Calculations on SrIrGa6 (P4/mmm) with PBEsol with spin–orbit coupling yield a root mean square Fermi speed of 0.73 ×10⁶ m/s, a coupling weighted logarithmic mean phonon energy of 11 meV, a coupling weighted root mean square phonon energy of 15 meV, a lambda times mean square phonon energy of 110 meV², a phonon energy below which half of lambda lies of 12 meV and a highest phonon energy of 31 meV.
With r²SCAN, we obtain for LuNi2B2C (I4/mmm) a plasma energy (a) of 4.9 eV and a plasma energy (c) of 4.7 eV. In the lab, it shows a plasma energy of 3.3 eV (in the basal plane, infrared reflectance) and a plasma energy of 4 eV (single crystal).
With r²SCAN, we obtain for MgZrN2 (I41/amd) (remark: without LO-TO splitting) a top optical phonon of 557 cm-1.
With r²SCAN, we obtain for Ca2RuSbO6 (P2_1/c) (600 K) a median free path (heat carriers) of 16 nm, a median speed (heat carriers) of 3.5 km/s and a median lifetime (heat carriers) of 3.6 ps.
With r²SCAN+rVV10, we obtain for YAuTe2 (R3m) (at 300 K) a lattice thermal conductivity (a) of 1.2 W/(m K), a lattice thermal conductivity (b) of 1.2 W/(m K) and a lattice thermal conductivity (c) of 0.46 W/(m K).
Calculations on hole-type charge carriers in In2SiTe (I-42d) with r²SCAN with spin–orbit coupling (remark: The undoped crystal's own electrons and holes change the coefficient by 10 μV/K or more up to 10¹⁸ per cm³ at 900 K, and the second set's often at heavier doping and lower temperature too. Those values hang on the gap, and on giving electrons and holes the same relaxation time. r2SCAN usually makes a gap too narrow. HSE06 gives these bands a gap of 0.98 eV) yield a Seebeck coefficient at 900 K (doping 1e+18 per cm³) of 491 μV/K, a Seebeck coefficient at 900 K (doping 1e+19 per cm³) of 429 μV/K, a Seebeck coefficient at 900 K (doping 1e+20 per cm³) of 246 μV/K and a Seebeck coefficient at 900 K (doping 1e+21 per cm³) of 106 μV/K.
Calculations on electrons in SnO2 (Pbcn) with HSE06 with spin–orbit coupling yield a Seebeck coefficient at 600 K (doping 1e+18 per cm³) of -394 μV/K, a Seebeck coefficient at 600 K (doping 1e+19 per cm³) of -204 μV/K and a Seebeck coefficient at 600 K (doping 1e+20 per cm³) of -66 μV/K.
With r²SCAN, we obtain for Li3Pb (Fm-3m) a phonon-limited resistivity at 300 K of 15.0 μΩ cm.
With r²SCAN with spin–orbit coupling, we obtain for hole-type charge carriers in arsenopyrite-type RhSb2 (remark: The undoped crystal's own electrons and holes change the coefficient by 10 μV/K or more up to 10¹⁹ per cm³ at 300 K, up to 10²⁰ at 600 K and up to 10²⁰ at 900 K, and the second set's often at heavier doping and lower temperature too. Those values, of which some even have their sign reversed, hang on the gap, and on giving electrons and holes the same relaxation time. HSE06 gives these bands a gap of 0.14 eV) a Seebeck coefficient at 900 K (doping 1e+18 per cm³) of -4 μV/K, a Seebeck coefficient at 900 K (doping 1e+19 per cm³) of 6 μV/K, a Seebeck coefficient at 900 K (doping 1e+20 per cm³) of 92 μV/K and a Seebeck coefficient at 900 K (doping 1e+21 per cm³) of 113 μV/K.
With r²SCAN+rVV10, we obtain for HgZn2Se3 (Cc) an energy above hull of 15 meV/atom, a cohesive energy of 2.66 eV/atom, a density of 6.45 g/cm³ and a formation energy with spin-orbit coupling of -0.626 eV/atom.
With r²SCAN with spin–orbit coupling, we obtain for hole-type charge carriers in hexahydroborite (Ca[B(OH)4]2·2H2O) a Seebeck coefficient at 300 K (doping 1e+18 per cm³) of 688 μV/K, a Seebeck coefficient at 300 K (doping 1e+19 per cm³) of 490 μV/K, a Seebeck coefficient at 300 K (doping 1e+20 per cm³) of 296 μV/K and a Seebeck coefficient at 300 K (doping 1e+21 per cm³) of 125 μV/K.
Calculations on MgNiSi2O6 (C2/c) with r²SCAN+U yield a rms displacement along one axis at 298 K (Mg) of 0.077 Å, a rms displacement along one axis at 298 K (Ni) of 0.063 Å, a rms displacement along one axis at 298 K (Si) of 0.058 Å and a rms displacement along one axis at 298 K (O) of 0.071 Å.
Calculations on CuAlP2S6 (R3) with r²SCAN yield a refractive indices for light polarised (across c) of 2.695 and a refractive indices for light polarised (along c) of 2.064.
With r²SCAN with spin–orbit coupling, we obtain for conduction-band electrons in Ag3Bi3TiS8 (R-3m) (remark: The undoped crystal's own electrons and holes change the coefficient by 10 μV/K or more up to 10¹⁹ per cm³ at 600 K and up to 10²⁰ at 900 K, and the second set's often at heavier doping and lower temperature too. Those values, of which some even have their sign reversed, hang on the gap, and on giving electrons and holes the same relaxation time. r2SCAN usually makes a gap too narrow. HSE06 gives these bands a gap of 0.89 eV) a highest power factor over relaxation time (300 K) of 40 ×10¹⁰ W/(m K² s), a highest power factor over relaxation time (600 K) of 51 ×10¹⁰ W/(m K² s) and a highest power factor over relaxation time (900 K) of 50 ×10¹⁰ W/(m K² s).
With r²SCAN, we obtain for D03 TaW3 a vibrational free energy (50 K) of 30 meV/atom, a vibrational free energy (100 K) of 27 meV/atom, a vibrational free energy (200 K) of 9 meV/atom, a vibrational free energy (298 K) of -20 meV/atom, a vibrational free energy (600 K) of -151 meV/atom and a vibrational free energy (1000 K) of -385 meV/atom.
Calculations on hole-type charge carriers in ZnO (R3m) with HSE06 with spin–orbit coupling yield a Seebeck coefficient at 300 K (doping 1e+20 per cm³) of 256 μV/K and a Seebeck coefficient at 300 K (doping 1e+21 per cm³) of 101 μV/K.